Formula  Space group  System  Theory  Remark  Result  experiment
trigonal ordered Hg₀.₅Cd₀.₅Se  P3m1, No. 156  -  LAK  doubtful: it includes the strain energy of another functional's geometry  formation energy per atom -0.4 eV per atom  -
trigonal ordered Sn₀.₂₅Ge₀.₅₆₂₅Si₀.₁₈₇₅  P3m1, No. 156  -  PET-OMAD-S (machine-learned potential)  -  volume 25 Å³ per atom  -
rhombohedral chromium gold oxide CrAuO₂  R3̄m, No. 166  under 10 GPa  DFT-r2SCAN  -  Voigt–Reuss–Hill shear modulus 60.01 GPa; Hill-averaged Young's modulus 165.6 GPa; C11 325.1 GPa; C12 132.4 GPa; C13 172.5 GPa; C33 521.4 GPa  -
hexagonal ordered W₀.₅Mo₀.₅SSe  P6̄m2, No. 187  -  DFT (LDA)  -  conduction-band effective mass 0.61 m0  -
Na2Cu2TeO6  C2/m  +1.5% uniaxial strain along [001]  DFT-PBEsol  -  largest atomic spin magnetic moment 0.543 μB; strain-induced change in total energy 0.814 meV per atom; stress along the uniaxial loading direction (positive for tension) 1.404 GPa  -
cubic iron aluminum hydride Fe₃AlH  Pm3̄m, No. 221  [110] axis strained uniaxially by -1.6%  MACE-MPA-0 (machine-learned potential)  -  strain-induced change in total energy 2.033 meV per atom; stress along the uniaxial loading direction (positive for tension) -4.267 GPa  -
tetragonal ordered Hf₀.₇₅Zr₀.₂₅SiS  I4mm, No. 107  (100)-plane biaxial strain: -0.8%  DFT-PBE  -  calculated band gap E_g 0.0 eV  -
trigonal ordered Cd₀.₅Zn₀.₅S  P3m1, No. 156  -  DFT-r2SCAN  -  volume 22 Å³ per atom  -
bismuth telluride Bi₂Te₃  -  2D slab, +3% uniaxial strain along the shortest lattice vector  DFT-PBEsol  -  mean nearest-neighbor separation 3.078 angstrom; thickness between the outermost atoms 7.416 angstrom; minimum distance from Te to its nearest neighbors 3.039 angstrom; largest Te–ligand distance in the first coordination shell 3.240 angstrom; in-plane lateral strain -0.805 %  -
OI-HfO₂  -  keeping the TiO₂ lattice  DFT-PBE  -  calculated smallest direct gap 3.866 eV  unstrained HfO2 (monoclinic, P21/c): smallest direct gap 5.61 eV (powder, 300 K, diffuse reflectance)
trigonal Cd₃SSeTe  P3m1, No. 156  (0001) biaxial strain, ε_∥ = +3%, ε_⊥ = 0  PET-OMat-S (machine-learned potential)  without LO-TO splitting  ω_max(Γ) 239 1/cm  -
2H-SnS₂  -  (0001) biaxial strain, ε_∥ = +1.6%, ε_⊥ = 0  BLYP+D3(BJ)  doubtful: it relaxed to a cell whose proportions differ from the given one's by over 8%  strain-induced change in total energy 5.536 meV per atom; ⟨σ_∥⟩ (tension positive) 2.342 GPa  -
trigonal ZnPbSSe  P3m1, No. 156  -  DFT-PBE  -  lowest optical phonon frequency at Γ (imaginary shown as negative) 29.02 1/cm  -
luzonite-type In₀.₇₅Ga₀.₂₅As  P4̄3m, No. 215  (001)-plane biaxial strain: -1.5%  PET-OMat-S (machine-learned potential)  -  volume 28 Å³ per atom  -
TaHf2NbSi4  Pmmm  -  DFT-PBEsol  -  formation energy per atom -0.4 eV per atom  -
Ga2NAs  C2/m  -  revPBE  -  volume 18 Å³ per atom  -
rock-salt TiN  Fm3̄m, No. 225  (110)-plane biaxial strain: -0.75%  GFN1-xTB (tight binding)  without LO-TO splitting  ω_max(Γ) 302 1/cm  -
monoclinic gold zinc phosphide AuZnP₃  C2/m, No. 12  +3% strain along [100], no Poisson relaxation  DFT-PBEsol  -  mean nearest-neighbor separation 2.300 angstrom; minimum distance from Au to its nearest neighbors 2.334 angstrom; largest Au–ligand distance in the first coordination shell 2.334 angstrom  -
trigonal Ir-Ag-Cu-Al compound Ir₂AgCuAl₁₂  P3m1, No. 156  under 15 GPa  DFT-r2SCAN  -  a 4.199 angstrom; lattice parameter c 14.89 angstrom; crystal density 6.426 g/cm3; mean nearest-neighbor separation 2.441 angstrom; minimum distance from Ir to its nearest neighbors 2.415 angstrom; largest Ir–ligand distance in the first coordination shell 2.821 angstrom  -
Ruddlesden-Popper TiSr₂O₄  I4/mmm, No. 139  [100] axis strained uniaxially by +1%  DFT-r2SCAN  -  volume 14 Å³ per atom  unstrained TiSr2O4 (I4/mmm): volume 13.58 Å³/atom (diffraction)
B2 AlRu  Pm3̄m, No. 221  [001] axis strained uniaxially by -4.5%  DFT (LDA)  -  calculated band gap E_g 0.0 eV  unstrained AlRu (Pm-3m): band gap 0 eV (metallic, no gap)
rhombohedral gallium aluminum arsenide Ga₄Al₃As₇  R3m, No. 160  R3m ordered phase, 14% dissimilar pairs  LAK  -  m_h* (harmonic average over directions) 0.232 m0  -
cubic Mn-Pt-Ag-Pb compound MnPtAgPb  F4̄3m, No. 216  -  r2SCAN+rVV10  -  magnetic moment 1.1 μ_B/atom  -
tetragonal Ag-Co-Al compound Ag₂CoAl  P4/mmm, No. 123  -  DFT-PBEsol  -  volume 14 Å³ per atom  -